Simulation summary

LuYAsSb (R3m) | r2SCAN meta-GGA | stiffness matrix element C33 125.4 GPa | stiffness matrix element C44 63.53 GPa | polycrystalline Poisson's ratio ν (Hill average) 0.226 | longitudinal sound speed in the polycrystalline material 4.374 km s⁻¹ | aggregate shear-wave velocity V_S 2.603 km s⁻¹ | elastic-constant Debye temperature T_D 288.7 K
Ta2W3Ti2 (R-3m), on the lattice of Ta2W3Mo2 | r2SCAN meta-GGA | stiffness matrix element C33 307.8 GPa | stiffness matrix element C44 61.88 GPa | polycrystalline Poisson's ratio ν (Hill average) 0.363 | longitudinal sound speed in the polycrystalline material 4.629 km s⁻¹ | aggregate shear-wave velocity V_S 2.144 km s⁻¹ | elastic-constant Debye temperature T_D 283.5 K
Al13C2 (R-3m) | GGA-PBEsol | stiffness matrix element C33 130.1 GPa | stiffness matrix element C44 17.59 GPa | polycrystalline Poisson's ratio ν (Hill average) 0.373 | longitudinal sound speed in the polycrystalline material 6.865 km s⁻¹ | aggregate shear-wave velocity V_S 3.086 km s⁻¹ | elastic-constant Debye temperature T_D 378.5 K
YZnPb (P6₃/mmc) | GGA-PBEsol | stiffness matrix element C33 80.24 GPa | stiffness matrix element C44 56.01 GPa | polycrystalline Poisson's ratio ν (Hill average) 0.233 | longitudinal sound speed in the polycrystalline material 3.782 km s⁻¹ | aggregate shear-wave velocity V_S 2.231 km s⁻¹ | elastic-constant Debye temperature T_D 257.7 K
CuNb2Sb3 (P-4m2) | GGA-PBEsol | stiffness matrix element C33 247.7 GPa | stiffness matrix element C44 86.66 GPa | polycrystalline Poisson's ratio ν (Hill average) 0.246 | longitudinal sound speed in the polycrystalline material 5.274 km s⁻¹ | aggregate shear-wave velocity V_S 3.059 km s⁻¹ | elastic-constant Debye temperature T_D 376.7 K
Mo₂TiSiC₄ (P3m1) | r2SCAN meta-GGA | stiffness matrix element C33 345.9 GPa | stiffness matrix element C44 43.34 GPa | polycrystalline Poisson's ratio ν (Hill average) 0.366 | longitudinal sound speed in the polycrystalline material 7.386 km s⁻¹ | aggregate shear-wave velocity V_S 3.396 km s⁻¹ | elastic-constant Debye temperature T_D 494.9 K
Tl₂HCl (P4/mmm) | GGA-PBEsol | stiffness matrix element C33 60.60 GPa | stiffness matrix element C44 2.45 GPa | polycrystalline Poisson's ratio ν (Hill average) 0.354
KHF2 (P63/mmc) | Hartree-Fock | stiffness matrix element C33 46.10 GPa | stiffness matrix element C44 3.19 GPa | polycrystalline Poisson's ratio ν (Hill average) 0.375 | longitudinal sound speed in the polycrystalline material 3.992 km s⁻¹ | aggregate shear-wave velocity V_S 1.787 km s⁻¹ | elastic-constant Debye temperature T_D 229.3 K
PdAg₄Zn₄ (I4/mmm) | r2SCAN meta-GGA | stiffness matrix element C33 113.5 GPa | stiffness matrix element C44 58.24 GPa | polycrystalline Poisson's ratio ν (Hill average) 0.412 | longitudinal sound speed in the polycrystalline material 3.840 km s⁻¹ | aggregate shear-wave velocity V_S 1.485 km s⁻¹ | elastic-constant Debye temperature T_D 201.3 K
Ca3CuN2O (P4/mmm) | GGA-PBEsol | stiffness matrix element C33 247.9 GPa | stiffness matrix element C44 45.73 GPa | polycrystalline Poisson's ratio ν (Hill average) 0.262 | longitudinal sound speed in the polycrystalline material 6.828 km s⁻¹ | aggregate shear-wave velocity V_S 3.878 km s⁻¹ | elastic-constant Debye temperature T_D 525.8 K
Zr₆CBi (R3̄), cell parameters taken from Zr₆CSb | r2SCAN meta-GGA | stiffness matrix element C33 198.9 GPa | stiffness matrix element C44 55.05 GPa | polycrystalline Poisson's ratio ν (Hill average) 0.287 | longitudinal sound speed in the polycrystalline material 5.057 km s⁻¹ | aggregate shear-wave velocity V_S 2.765 km s⁻¹ | elastic-constant Debye temperature T_D 332.8 K
Ti₂IrCo (R3̄m) | GGA-PBEsol | stiffness matrix element C33 331.1 GPa | stiffness matrix element C44 46.91 GPa | maximum spin magnetic moment on a single atom 1.156 μB | polycrystalline Poisson's ratio ν (Hill average) 0.382 | longitudinal sound speed in the polycrystalline material 5.233 km s⁻¹ | aggregate shear-wave velocity V_S 2.288 km s⁻¹
Nb5WCr4 (P4/mmm) | GGA-PBEsol | stiffness matrix element C33 384.0 GPa | stiffness matrix element C44 42.70 GPa | polycrystalline Poisson's ratio ν (Hill average) 0.367 | longitudinal sound speed in the polycrystalline material 5.714 km s⁻¹ | aggregate shear-wave velocity V_S 2.619 km s⁻¹ | elastic-constant Debye temperature T_D 357.7 K
Y₂CoIn₈ (P4/mmm), cell parameters taken from Sc₂CoIn₈ | r2SCAN meta-GGA | stiffness matrix element C33 154.6 GPa | stiffness matrix element C44 43.09 GPa | polycrystalline Poisson's ratio ν (Hill average) 0.287 | longitudinal sound speed in the polycrystalline material 4.340 km s⁻¹ | aggregate shear-wave velocity V_S 2.373 km s⁻¹ | elastic-constant Debye temperature T_D 283.1 K
PdAuGa2 (P4/mmm) | HSE06 hybrid DFT | stiffness matrix element C33 140.9 GPa | stiffness matrix element C44 19.77 GPa | polycrystalline Poisson's ratio ν (Hill average) 0.436 | longitudinal sound speed in the polycrystalline material 3.548 km s⁻¹ | aggregate shear-wave velocity V_S 1.191 km s⁻¹ | elastic-constant Debye temperature T_D 161.0 K
BiOF (bismuth oxyfluoride) (R3̄m) | GGA-PBEsol | stiffness matrix element C33 99.76 GPa | stiffness matrix element C44 33.91 GPa | polycrystalline Poisson's ratio ν (Hill average) 0.305 | longitudinal sound speed in the polycrystalline material 3.845 km s⁻¹ | aggregate shear-wave velocity V_S 2.036 km s⁻¹ | elastic-constant Debye temperature T_D 272.8 K
ordered Sr₀.₂₅Ca₀.₇₅Mg (P4/mmm) | GGA-PBEsol | stiffness matrix element C33 34.07 GPa | stiffness matrix element C44 23.84 GPa | polycrystalline Poisson's ratio ν (Hill average) 0.254 | longitudinal sound speed in the polycrystalline material 4.689 km s⁻¹ | aggregate shear-wave velocity V_S 2.692 km s⁻¹ | elastic-constant Debye temperature T_D 281.9 K
CuTi₂Sb₃ (P4̄m2) | GGA-PBEsol | stiffness matrix element C33 179.3 GPa | stiffness matrix element C44 52.65 GPa | polycrystalline Poisson's ratio ν (Hill average) 0.267 | longitudinal sound speed in the polycrystalline material 4.929 km s⁻¹ | aggregate shear-wave velocity V_S 2.778 km s⁻¹ | elastic-constant Debye temperature T_D 343.9 K
La₂PdNiSn₂ (P6̄m2) | GGA-PBEsol | stiffness matrix element C33 62.31 GPa | stiffness matrix element C44 43.63 GPa | polycrystalline Poisson's ratio ν (Hill average) 0.324 | longitudinal sound speed in the polycrystalline material 3.781 km s⁻¹ | aggregate shear-wave velocity V_S 1.931 km s⁻¹ | elastic-constant Debye temperature T_D 225.2 K
Ba₂SrAlO (P4/mmm), cell parameters taken from Ba₂SrInO | GGA-PBEsol | stiffness matrix element C33 60.72 GPa | stiffness matrix element C44 25.70 GPa | polycrystalline Poisson's ratio ν (Hill average) 0.248 | longitudinal sound speed in the polycrystalline material 3.782 km s⁻¹ | aggregate shear-wave velocity V_S 2.190 km s⁻¹ | elastic-constant Debye temperature T_D 232.2 K
Ba₄Pd₄Li₃CuZn₄ (R3m) | r2SCAN meta-GGA | stiffness matrix element C33 58.67 GPa | stiffness matrix element C44 9.69 GPa | polycrystalline Poisson's ratio ν (Hill average) 0.340 | longitudinal sound speed in the polycrystalline material 3.294 km s⁻¹ | aggregate shear-wave velocity V_S 1.620 km s⁻¹ | elastic-constant Debye temperature T_D 187.7 K
Nb₁₀Sn₇ (P3̄1m), cell parameters taken from Nb₁₀Pb₇ | r2SCAN meta-GGA | stiffness matrix element C33 101.8 GPa | stiffness matrix element C44 50.86 GPa | polycrystalline Poisson's ratio ν (Hill average) 0.278 | longitudinal sound speed in the polycrystalline material 4.317 km s⁻¹ | aggregate shear-wave velocity V_S 2.395 km s⁻¹ | elastic-constant Debye temperature T_D 287.0 K
carbon dioxide-V | GAM | stiffness matrix element C33 326.9 GPa | stiffness matrix element C44 178.9 GPa | polycrystalline Poisson's ratio ν (Hill average) 0.161 | longitudinal sound speed in the polycrystalline material 10.29 km s⁻¹ | aggregate shear-wave velocity V_S 6.538 km s⁻¹ | elastic-constant Debye temperature T_D 1083 K; vs observed: CO2 (Pa-3): Poisson's ratio = 0.26 (80 K), longitudinal speed of sound = 2.9 km/s (80 K, sound velocity measurement by Yamashita and Kato), transverse speed of sound = 1.65 km/s (80 K, sound velocity measurement by Yamashita and Kato), Debye temperature = 151.8 K (calorimetric, low-temperature limit)
MgZrZn (P4/nmm), cell parameters taken from MgZrAg | GGA-PBEsol | stiffness matrix element C33 78.27 GPa | stiffness matrix element C44 54.20 GPa | polycrystalline Poisson's ratio ν (Hill average) 0.276 | longitudinal sound speed in the polycrystalline material 4.191 km s⁻¹ | aggregate shear-wave velocity V_S 2.331 km s⁻¹ | elastic-constant Debye temperature T_D 285.0 K
CsHgScCl₆ (P312) | r2SCAN meta-GGA | stiffness matrix element C33 16.21 GPa | stiffness matrix element C44 6.08 GPa | polycrystalline Poisson's ratio ν (Hill average) 0.369 | longitudinal sound speed in the polycrystalline material 2.651 km s⁻¹ | aggregate shear-wave velocity V_S 1.207 km s⁻¹ | elastic-constant Debye temperature T_D 124.9 K
ScInS₂ (R3̄m) | GGA-PBEsol | stiffness matrix element C33 110.8 GPa | stiffness matrix element C44 28.48 GPa | polycrystalline Poisson's ratio ν (Hill average) 0.258 | longitudinal sound speed in the polycrystalline material 4.733 km s⁻¹ | aggregate shear-wave velocity V_S 2.704 km s⁻¹ | elastic-constant Debye temperature T_D 321.1 K
ordered AlAs₀.₈P₀.₂ (I4̄) | HSE06 hybrid DFT | stiffness matrix element C33 121.1 GPa | stiffness matrix element C44 59.14 GPa | polycrystalline Poisson's ratio ν (Hill average) 0.258 | empirical Vickers hardness estimate 6.935 GPa | longitudinal sound speed in the polycrystalline material 6.376 km s⁻¹ | aggregate shear-wave velocity V_S 3.643 km s⁻¹
PbSi₃ (P4̄m2) | r2SCAN meta-GGA | stiffness matrix element C33 115.3 GPa | stiffness matrix element C44 54.19 GPa | polycrystalline Poisson's ratio ν (Hill average) 0.235 | longitudinal sound speed in the polycrystalline material 5.097 km s⁻¹ | aggregate shear-wave velocity V_S 2.999 km s⁻¹ | elastic-constant Debye temperature T_D 341.6 K
LaNiO6Br (P312) | GGA-PBEsol (remark: not the ground state) | stiffness matrix element C33 183.6 GPa | stiffness matrix element C44 55.32 GPa
Cr₄Mg (I4/m) | GGA-PBEsol | stiffness matrix element C33 368.9 GPa | stiffness matrix element C44 38.83 GPa | polycrystalline Poisson's ratio ν (Hill average) 0.365 | longitudinal sound speed in the polycrystalline material 6.476 km s⁻¹ | aggregate shear-wave velocity V_S 2.982 km s⁻¹ | elastic-constant Debye temperature T_D 433.6 K
portlandite (CaH₂O₂) | r2SCAN+rVV10 | stiffness matrix element C33 55.52 GPa | stiffness matrix element C44 15.14 GPa | polycrystalline Poisson's ratio ν (Hill average) 0.256; vs observed: C33 = 33.6 GPa (single crystal, Brillouin scattering), C44 = 11.4 GPa (single crystal, Brillouin scattering), Poisson's ratio = 0.23 (single crystal, Brillouin scattering)
Hf4ZrN4 (I4/m) | GGA-PBEsol | stiffness matrix element C33 437.2 GPa | stiffness matrix element C44 110.4 GPa | polycrystalline Poisson's ratio ν (Hill average) 0.271 | longitudinal sound speed in the polycrystalline material 5.754 km s⁻¹ | aggregate shear-wave velocity V_S 3.226 km s⁻¹ | elastic-constant Debye temperature T_D 457.5 K